Simulation summary

ordered KTa0.5Nb0.5O3 (P4mm), ruthenium-on-tantalum substitution (Ru_Ta), 1 of 4 replaced
functional: GGA-PBE
net spin magnetic moment per cell: 3 μB

TiSiO4 (I4_1md), (110) surface plane, film 8.8 angstroms in thickness
functional: RPBE
ionization energy: 7.6 eV

Co2P (Pnma)
functional: GGA-PBEsol
average volume per atom: 10 Å³ per atom
measured: volume 10.92 Å³/atom (diffraction)

SnHfS4 (Imma), (110) surface plane, film 7.7 angstroms in thickness
functional: PET-OMAD-S (machine-learned potential)
E_surf: 0.5 J/m^2